{"formula": "ordered Sn0.375Ge0.625Se0.125Te0.875", "sg": "P1", "xc": "HSE", "theoretical widest gap in the density of states around EF [eV]": 0.586, "theoretical occupied-unoccupied gap [eV]": 0.586}
{"formula": "B3N2P", "sg": "C222", "xc": "N12-SX", "theoretical widest gap in the density of states around EF [eV]": 2.431, "theoretical occupied-unoccupied gap [eV]": 2.431}
{"formula": "In3Ga2AlP6", "sg": "Pm", "case": "neutral Ga vacancy (site 2 of 2), 24-atom cell", "xc": "GGA-PBEsol", "remark": "doubtful: the moment doesn't fit the electron count, so bands are partly filled on this k-mesh", "theoretical widest gap in the density of states around EF [eV]": 0.758, "theoretical occupied-unoccupied gap [eV]": 0.000}
{"formula": "MgPb2Sn2S5", "sg": "R3m", "case": "Se replacing S (SeS) (site 3 of 5), 1 in 15", "xc": "GW (G₀W₀@r2SCAN)", "theoretical widest gap in the density of states around EF [eV]": 0.246, "theoretical occupied-unoccupied gap [eV]": 0.246}
{"formula": "ordered AlP0.375As0.5Sb0.125", "sg": "Pm", "xc": "HSE", "theoretical widest gap in the density of states around EF [eV]": 1.566, "theoretical occupied-unoccupied gap [eV]": 1.566}
{"formula": "Ga2Se2Te", "sg": "I4_1md", "case": "As replacing Se (AsSe), 1 in 12", "xc": "GGA-PBEsol", "theoretical widest gap in the density of states around EF [eV]": 1.175, "theoretical occupied-unoccupied gap [eV]": 0.000}
{"formula": "ordered Hg0.5Zn0.5Te", "sg": "P1", "case": "neutral Te monovacancy (VTe) (site 1 of 6), 24-atom cell", "xc": "LDA", "theoretical widest gap in the density of states around EF [eV]": 0.428, "theoretical occupied-unoccupied gap [eV]": 0.428}
{"formula": "tetragonal Rb₂K₂OBr₂", "sg": "I4/mmm", "case": "neutral potassium-on-rubidium antisite, 35-atom cell", "xc": "HSE", "theoretical widest gap in the density of states around EF [eV]": 2.123, "theoretical occupied-unoccupied gap [eV]": 2.123}
{"formula": "O1-nickel(IV) oxide", "sg": "P-3m1", "xc": "LAK", "theoretical widest gap in the density of states around EF [eV]": 1.438, "theoretical occupied-unoccupied gap [eV]": 1.438}
{"formula": "Cs2NaMnH6", "sg": "P-3m1", "case": "neutral H monovacancy (VH), 30-atom cell", "xc": "HSE", "remark": "doubtful", "theoretical widest gap in the density of states around EF [eV]": 1.976}
{"formula": "barium tetrafluoridobromate(III) (BaBr2F8)", "sg": "I-4", "case": "neutral F monovacancy (VF) (site 1 of 4), 44-atom cell", "xc": "HSE", "remark": "doubtful", "theoretical widest gap in the density of states around EF [eV]": 2.762}
{"formula": "wolframite InTaO4", "sg": "P2/c", "xc": "RS-DDH", "theoretical widest gap in the density of states around EF [eV]": 5.848, "theoretical occupied-unoccupied gap [eV]": 5.848}
{"formula": "CdZnSSe", "sg": "R3m", "measured": "Cd0.5Zn0.5S0.5Se0.5 (wurtzite, P63mc): band gap = 2.43 eV (film, 300 K, optical transmission)", "xc": "HSE", "theoretical widest gap in the density of states around EF [eV]": 1.530, "theoretical occupied-unoccupied gap [eV]": 1.530}
{"formula": "In2AlN3", "sg": "P3m1", "case": "O replacing N (ON) (site 2 of 6), 1 in 18", "xc": "LAK", "theoretical widest gap in the density of states around EF [eV]": 0.633, "theoretical occupied-unoccupied gap [eV]": 0.000}
{"formula": "majindeite (Mg2Mo3O8)", "case": "Ga replacing Mg (GaMg) (6-fold site), 1 in 4", "xc": "optB88-vdW", "remark": "doubtful: this method may have relaxed the cell to another structure than the given one", "theoretical widest gap in the density of states around EF [eV]": 0.649, "theoretical occupied-unoccupied gap [eV]": 0.000}
{"formula": "trisilver phosphate (Ag3PO4)", "sg": "P-1", "case": "As replacing P (AsP), 1 in 4", "xc": "HSE", "theoretical widest gap in the density of states around EF [eV]": 1.615, "theoretical occupied-unoccupied gap [eV]": 1.615}
{"formula": "B3 beryllium monosulfide", "measured": "band gap = 5.5 eV", "xc": "RS-DDH", "theoretical widest gap in the density of states around EF [eV]": 4.401, "theoretical occupied-unoccupied gap [eV]": 4.401}
{"formula": "HgAsP", "sg": "R3m", "xc": "HISS", "theoretical widest gap in the density of states around EF [eV]": 1.239, "theoretical occupied-unoccupied gap [eV]": 1.239}
{"formula": "silicon(IV) oxide (SiO2)", "sg": "Ibam", "case": "Ir replacing Si (IrSi) (site 1 of 2), 8.33% Ir", "measured": "undoped SiO2 (phase not stated): band gap = 8.6 eV (bulk)", "xc": "HSE", "theoretical widest gap in the density of states around EF [eV]": 2.514, "theoretical occupied-unoccupied gap [eV]": 2.514, "total magnetic moment per cell [Bohr magnetons]": 1, "highest spin moment of any atom [Bohr magnetons]": 0.479}
{"formula": "Cd2Zn4SeTe5", "sg": "P3m1", "case": "neutral Cd monovacancy (VCd) (site 2 of 2), 36-atom cell", "xc": "r2SCAN+D3(BJ)", "remark": "doubtful: the moment doesn't fit the electron count, so bands are partly filled on this k-mesh", "theoretical widest gap in the density of states around EF [eV]": 0.804, "theoretical occupied-unoccupied gap [eV]": 0.000}
{"formula": "two-layer pseudowollastonite (monocalcium silicate)", "sg": "C2/c", "case": "Hf replacing Ca (HfCa) (site 2 of 2), 1 in 6", "xc": "GGA-PBEsol", "theoretical widest gap in the density of states around EF [eV]": 4.290, "theoretical occupied-unoccupied gap [eV]": 0.000}
{"formula": "dizinc titanate (Zn2TiO4)", "sg": "Imma", "case": "neutral Zn monovacancy (VZn) (6-fold site), 28-atom cell", "measured": "undoped Zn2TiO4 (cubic inverse spinel, Fd-3m): optical gap = 3.44 eV (direct Tauc plot, phase assigned within multiphase powder, diffuse reflectance Tauc plot)", "xc": "vdW-DF-C09", "theoretical widest gap in the density of states around EF [eV]": 2.034, "theoretical occupied-unoccupied gap [eV]": 0.000}
{"formula": "In2Ga4AlAs7", "sg": "R3m", "case": "neutral Al-on-Ga antisite (site 1 of 4), 56-atom cell", "xc": "HSE", "theoretical widest gap in the density of states around EF [eV]": 0.715, "theoretical occupied-unoccupied gap [eV]": 0.715}
{"formula": "zinc(II) bromide (ZnBr2)", "case": "neutral Zn monovacancy (VZn) in a sheet, 36-atom cell", "xc": "HISS", "remark": "doubtful", "theoretical widest gap in the density of states around EF [eV]": 2.429}
{"formula": "Ag3Cu3P2S8", "sg": "P1", "case": "Au replacing Ag (AuAg) (site 3 of 3), 1 in 6", "measured": "undoped Ag1.5Cu1.5PS4 (alloy, Pmn21): band gap = 2.37 eV (diffuse reflectance)", "xc": "HSE", "theoretical widest gap in the density of states around EF [eV]": 2.295, "theoretical occupied-unoccupied gap [eV]": 2.295}
{"formula": "AgGaGeSe4", "sg": "I-4", "measured": "Ag0.5Ga0.5Ge0.5Se2 (alloy, I-42d): band gap = 2.01 eV (UV-Vis diffuse reflectance)", "xc": "DD-RSH-CAM", "theoretical widest gap in the density of states around EF [eV]": 2.474, "theoretical occupied-unoccupied gap [eV]": 2.474}
{"formula": "ordered In0.5Ga0.5Te", "case": "Zn replacing In (ZnIn) in a sheet, 1 in 9", "xc": "HSE", "theoretical widest gap in the density of states around EF [eV]": 1.381, "highest spin moment of any atom [Bohr magnetons]": 0.095}
{"formula": "CaV2O5", "sg": "P2_1/m", "case": "Hf replacing Ca (Hf_Ca), 1 in 4", "xc": "LC-ωPBE", "remark": "doubtful: the cell isn't fully relaxed", "theoretical widest gap in the density of states around EF [eV]": 5.215, "theoretical occupied-unoccupied gap [eV]": 5.215, "total magnetic moment per cell [Bohr magnetons]": 0.000, "highest spin moment of any atom [Bohr magnetons]": 1.184}
{"formula": "chalcopyrite cadmium silicon diphosphide", "case": "Pd replacing Cd (PdCd), 1 in 10", "measured": "undoped CdSiP2 (chalcopyrite, I-42d): band gap = 2.2 eV (298 K)", "xc": "DD-r2SCANH", "theoretical widest gap in the density of states around EF [eV]": 1.006, "theoretical occupied-unoccupied gap [eV]": 1.006}
{"formula": "GeSe", "case": "Al substituting for Ge in a sheet, 11.1% Al", "xc": "GGA-PBEsol", "theoretical widest gap in the density of states around EF [eV]": 1.663, "theoretical occupied-unoccupied gap [eV]": 0.000}
{"formula": "FrBe2BO3F2", "sg": "R32", "case": "S replacing O (SO), 1 in 12", "xc": "GGA-PBEsol", "remark": "doubtful: the cell isn't fully relaxed", "theoretical widest gap in the density of states around EF [eV]": 4.322, "theoretical occupied-unoccupied gap [eV]": 4.322}
{"formula": "Na2Ba2UO2S4", "sg": "P-1", "case": "neutral native Ba interstitial (Ba_i), 44-atom cell", "xc": "DD-r2SCANH", "remark": "doubtful", "theoretical widest gap in the density of states around EF [eV]": 2.245}